Calculations on orthorhombic strontium yttrium chromium nitride (SrY2CrN4) (Cmcm) with r2SCAN yield a d(log moment)/d(log volume) of 0.56 and a bulk modulus B of 136 GPa.
With r2SCAN, we obtain for FePt4 (C2) a d(log moment)/d(log volume) of 0.27 and a bulk modulus B of 244 GPa.
Calculations on BaFe4Sb12 (Im-3) with r2SCAN yield a d(log moment)/d(log volume) of 4.29 and a bulk modulus B of 69.6 GPa. In experiments on it, the bulk modulus is 99 GPa (filled skutterudite, 300 K, high-pressure synchrotron powder XRD).
With r2SCAN, we obtain for Eu5Pt2 (C2/c) a d(log moment)/d(log volume) of -0.02 and a bulk modulus B of 35.2 GPa.
Calculations on orthorhombic samarium chromium boride (SmCrB4) (Pbam) with r2SCAN (remark: 4f moments left out) yield a d(log moment)/d(log volume) of 1.92 and a bulk modulus B of 196 GPa.
Calculations on rhombohedral intermetallic Zr2Fe3Co (R-3m) with r2SCAN yield a d(log moment)/d(log volume) of 1.16 and a bulk modulus B of 140 GPa.
Calculations on monoclinic intermetallic Ca3La4Co2 (C2/m) with r2SCAN yield a d(log moment)/d(log volume) of 8.67 and a bulk modulus B of 18.9 GPa.
With r2SCAN, we obtain for rhombohedral Ag6F12P (R-3) a d(log moment)/d(log volume) of 0.01 and a bulk modulus B of 40.3 GPa.
With r2SCAN, we obtain for ScSe (P63/mmc) a d(log moment)/d(log volume) of 1.91 and a bulk modulus B of 82.8 GPa.
With r2SCAN, we obtain for monoclinic intermetallic MnFe5 (Cm) a d(log moment)/d(log volume) of 0.43 and a bulk modulus B of 151 GPa.
With r2SCAN, we obtain for tetragonal intermetallic Fe2CrAl (P4/mmm) a d(log moment)/d(log volume) of 1.97 and a bulk modulus B of 137 GPa.
With r2SCAN, we obtain for monoclinic intermetallic Sc2Mo (C2/m) a d(log moment)/d(log volume) of 0.04 and a bulk modulus B of 80.3 GPa.
Calculations on tetragonal intermetallic NiCu (I41/amd) with r2SCAN yield a d(log moment)/d(log volume) of 2.25 and a bulk modulus B of 189 GPa.
Calculations on Sr2HfIrO6 (Fm-3m) with r2SCAN yield a d(log moment)/d(log volume) of 0.11 and a bulk modulus B of 189 GPa.
With r2SCAN, we obtain for orthorhombic intermetallic Ti3Al2Sn (Cmmm) a d(log moment)/d(log volume) of 7.11 and a bulk modulus B of 113 GPa.
Calculations on tetragonal intermetallic Ni2AuZn (P4/mmm) with r2SCAN yield a d(log moment)/d(log volume) of 1.32 and a bulk modulus B of 178 GPa.
Calculations on Mn2CoSn (Imm2) with r2SCAN yield a d(log moment)/d(log volume) of 0.61 and a bulk modulus B of 101 GPa.
With r2SCAN, we obtain for hexagonal intermetallic Y6GaSn2 (P-62m) a d(log moment)/d(log volume) of 0.12 and a bulk modulus B of 61.3 GPa.
With r2SCAN, we obtain for Ta5V5Ga6 (Pm) a d(log moment)/d(log volume) of 9.66 and a bulk modulus B of 176 GPa.
With r2SCAN, we obtain for tetragonal intermetallic Fe2CoPt (P4/mmm) a d(log moment)/d(log volume) of 0.41 and a bulk modulus B of 205 GPa.
Calculations on triclinic lithium chromium molybdenum oxide (LiCrMo2O8) (P-1) with r²SCAN+U yield a d(log moment)/d(log volume) of 0.05 and a bulk modulus B of 47.8 GPa.
Calculations on tetragonal intermetallic FeNiPdPt (I-4m2) with r2SCAN yield a d(log moment)/d(log volume) of 0.47 and a bulk modulus B of 207 GPa.
Calculations on tetragonal intermetallic FeRh5Ga2 (I4/mmm) with r2SCAN yield a d(log moment)/d(log volume) of 0.71 and a bulk modulus B of 224 GPa.
With r2SCAN, we obtain for tetragonal intermetallic VCr2Pd9 (P4/mmm) a d(log moment)/d(log volume) of 0.88 and a bulk modulus B of 170 GPa.